Pd₅Sn (C2/m); OFR2; computed VBM–CBM gap: 0.00 eV
Sr₄Pt₂Pd (R3̄m); HSE06; computed VBM–CBM gap: 0.00 eV
HfMoSi₄ (P4/mmm); mBEEF; computed VBM–CBM gap: 0.00 eV
BaIn₂Te₄ (100) surface (I422), 16.9 Å slab; HLE17; computed VBM–CBM gap: 1.51 eV
Zr₆IrBi₂ (P6̄2m); LDA; computed VBM–CBM gap: 0.00 eV
YCo₂Ga₂ (100) surface (I4/mmm), 8.0 Å slab; HSE06; computed VBM–CBM gap: 0.00 eV
ordered MgTe₀.₇₅S₀.₂₅ (Cm); HSE06; computed VBM–CBM gap: 2.70 eV
Sn₅CdTe₅Se (Cm); BEEF-vdW (remark: doubtful: the cells may differ in a second way, such as a distortion that only some of them made, so their differences needn't come from the stated change); computed VBM–CBM gap: 0.00 eV
TiPdAu₂ (100) surface (Pmmn), 9.4 Å slab; PBEsol; computed VBM–CBM gap: 0.00 eV
TaPt (Pmma), (100) surface, 16.1 Å film; HSE06; computed VBM–CBM gap: 0.00 eV [experimental value: bulk TaPt (phase not stated): band gap 0 eV (a metal, no gap)]
ordered Cs₀.₇₅Rb₀.₂₅Se₃ (P1); GW (G0W0 from r²SCAN); computed VBM–CBM gap: 2.47 eV
HgSbTeI (010) surface (Cm), 10.6 Å slab; HISS; computed VBM–CBM gap: 1.58 eV
V₂W₅ (C2/m); r²SCAN+SOC; computed VBM–CBM gap: 0.00 eV
Mg₂Zn₃Ga₄ (110) surface (Fmmm), 6.6 Å slab; HSE06; computed VBM–CBM gap: 0.00 eV
Ca₂PdAu (110) surface (Fm3̄m), 5.0 Å slab; r²SCAN+SOC; computed VBM–CBM gap: 0.00 eV
PtPdSe₃S (Cm); rev-vdW-DF2; computed VBM–CBM gap: 0.00 eV
TiNi₄Cu₃ (100) surface (I4/mmm), 7.3 Å slab; r2SCAN; computed VBM–CBM gap: 0.00 eV
MgZrNi2 (Fm-3m); HSE12s; computed VBM–CBM gap: 0.00 eV
Ba₉Ga₄ (101) surface (I4/m), 10.4 Å slab; HSE06; computed VBM–CBM gap: 0.00 eV
La3IrAu (Cmcm), (110) surface, 11.9 Å film; HSEsol; computed VBM–CBM gap: 0.00 eV
YHfNi (P4/nmm); HSE12; computed VBM–CBM gap: 0.00 eV
CaNi2 (P63/mmc), (10-10) surface, 4.3 Å film; HSE03; computed VBM–CBM gap: 0.00 eV [experimental value: bulk CaNi2 (Fd-3m): band gap 0 eV (a metal, no gap)]
GdPdSb₂ (101) surface (P4/nmm), 8.0 Å slab; optPBE-vdW; computed VBM–CBM gap: 0.00 eV
SrCu₄Sn₂ (I4/mcm); HSE06; computed VBM–CBM gap: 0.00 eV